Simulation summary

r²SCAN run on wurtzite GaP (#186) finished: atomic volume = 20.2 Å³ per atom [experimental value: GaP (F-43m): volume 20.24 Å³/atom (diffraction)]
WC run on NbW3Ni4Ge4 (#6) (remark: doubtful: it includes the strain energy of another functional's geometry) finished: energy relative to the composition-weighted average of NbNiGe and WNiGe in their Pnma forms = -9.271 meV atom⁻¹
PBEsol+D3 run on As2Se3 (#12) (remark: doubtful: it includes the strain energy of another functional's geometry) finished: ΔE_f = -0.11 eV atom⁻¹ [experimental value: As2Se3 (phase not stated): formation enthalpy -103 kJ/mol (single crystal, 298.15 K, uncertainty 21 kJ/mol, direct synthesis calorimetry)]
r2SCAN+rVV10 run on VCo3 (R-3m), (0001) surface, 8.0 Å film (remark: doubtful) finished: DOS near E_F (about ±0.2 eV) = 0.632 states/eV per atom, spin polarization around the Fermi energy = -77.88 %, highest spin moment of any atom = 1.784 μ_B